Computed values

| Formula | Space group | System | Method | Remark | Result | experimental value |
|---|---|---|---|---|---|---|
| NaSrHfSbO6 | F-43m | - | r2SCAN | - | volume per atom 13.0 Å3/atom | - |
| triclinic Ba₁₇Cr₁₂GaS₃₆ | P1 | (11̄1) surface | r2SCAN | may be polar | surface energy 0.59 J m⁻² | - |
| orthorhombic O₅TiY₂ | - | - | r2SCAN | - | ρ 4.73 g/cm3; formation energy with respect to competing phases -20 meV atom⁻¹; cohesive energy per atom 7.12 eV atom⁻¹ | - |
| hexagonal Al₉Co₂Rb | P6/mmm | (202̄1) surface, no spin | r2SCAN | - | E_vac − E_F 3.80 eV | - |
| tetragonal Cu₄MnTe₄ | I4̄2m | - | r2SCAN | - | ρ 6.47 g/cm3; formation energy with respect to competing phases 19 meV atom⁻¹; cohesive energy per atom 3.28 eV atom⁻¹; density of states at the Fermi level 0.47 per eV per atom | - |
| tetragonal OTeTh | P4/nmm | - | HSE06 | - | calculated band gap E_g 1.42 eV | optical gap 1.45 eV (at an unstated temperature, by optical absorption, on a single crystal) |
| ICl | P21/c | - | r²SCAN+rVV10 | - | ΔE_f -0.25 eV atom⁻¹ | formation enthalpy -8.44 kcal/mol (α, 298 K) |
| Y4IrGa12 | Im-3m | - | r2SCAN | - | bulk modulus B_0 91 GPa | - |
| tetragonal Ag₂CuSbTe₄ | I4̄2m | (112) surface | r2SCAN | - | surface energy 0.25 J m⁻² | - |
| orthorhombic I₂O₈Pr₂Ti₃ | Pbcn | - | r2SCAN | 4f moments left out | net magnetization 0.00 Bohr magnetons per atom | - |
| cubic Co₈N | Fm3̄m | (331) surface | r2SCAN | - | surface energy 2.29 J m⁻² | - |
| tetragonal Lu₂Pd₂Sn | P4/mbm | - | r2SCAN | - | ΔE_f -0.94 eV atom⁻¹ | - |
| hexagonal H₃O₃Pr | - | V(Pr)⁰, Pr-rich | r2SCAN | - | ΔE_f 11.91 eV | - |
| monoclinic Br₆GdTl₃ | C2 | - | r²SCAN+rVV10 | - | ΔE_f -1.38 eV atom⁻¹ | - |
| hexagonal CdTe | - | Sᵢ | r²SCAN+rVV10 | - | S–host binding energy for a single guest atom -0.89 eV; V(host + one S atom) − V(host) 14.0 Å³; net cell magnetic moment change ΔM for one added S atom 0.00 μB | - |
| triclinic Cl₆TaTe₂ | P1̄ | - | HSE06 with spin-orbit coupling | - | difference between the direct and fundamental band gaps (HSE06+SOC) 0.00 eV; SOC-induced band gap narrowing (HSE06) -0.07 eV | - |
| tetragonal CoGa₇In₈Sb₁₆ | I4̄2m | - | r²SCANh | - | volume per atom 31.4 Å3/atom | - |
| Cu2PS4 | I-42m | (101) surface | the study of adsorption in HSE06 (starting from r²SCAN's structures) | - | DFT-HSE06 adsorption energy of atomic hydrogen -0.72 eV; DFT-HSE06 adsorption energy of atomic sulfur 0.84 eV; HSE06 adsorption energy of H relative to that of S -1.55 eV | - |
| trigonal H₃ISr₂ | P3̄m1 | - | HSE06 | - | calculated band gap E_g 3.02 eV | - |
| triclinic Au₄Cu₅Ga | P1̄ | - | r2SCAN | - | ΔE_f -0.06 eV atom⁻¹ | - |
| cubic AlNbRh₂ | Fm3̄m | - | r2SCAN | - | largest site-resolved magnetic moment 0.39 μB; magnetization 0.21 T; modulus of the electron spin polarization P(E_F) 18 %; energy change from FM to the most stable non-FM ordering 5 meV per magnetic atom | - |
| rhombohedral Al₄C₅Hf₂ | R3̄m | (0001) surface | r2SCAN | on (0001), C next to Al, H to Al and C | CH₄ dissociation barrier relative to the adsorbed molecule at the r2SCAN level 1.38 eV; DFT-r2SCAN reaction barrier for CH₄ dissociation starting from the free molecule and clean surface 1.318 eV; CH₄ dissociation TS energy (r2SCAN) 1.32 eV | - |
| monoclinic CdCu₂GeS₂Te₂ | C2 | - | r2SCAN | - | net magnetization 0.00 Bohr magnetons per atom | - |
| rhombohedral Ag₂₄F₈S₇Te | R3 | (022̄1) surface | r2SCAN | - | surface energy 0.41 J m⁻² | - |